Computed values

| Formula | Symmetry | Case | Method | Remark | Highest-frequency Γ mode without LO–TO splitting [cm^-1] | expt. |
|---|---|---|---|---|---|---|
| BaCaS2 | R-3m | - | r2SCAN | without LO-TO splitting | 250 | - |
| rhombohedral PbCdSe$_{2}$ | R-3m | uniaxial strain ∥ [0001]: +2% | PBEsol | without LO-TO splitting | 151 | - |
| trigonal elemental selenium (Se) | P3$_{2}$21 | - | PET-OMat-S+D3(BJ) (machine-learned potential) | doubtful: it relaxed to a cell whose proportions differ from the given one's by over 8%; without LO-TO splitting | 267 | Se (chain-structured selenium, P3121): highest zone-centre phonon = 236 cm⁻¹ (powder, Raman spectroscopy) |
| orthorhombic rubidium iodate (RbIO$_{3}$) | Pmn2$_{1}$ | - | PET-OMat-S (machine-learned potential) | without LO-TO splitting | 760 | - |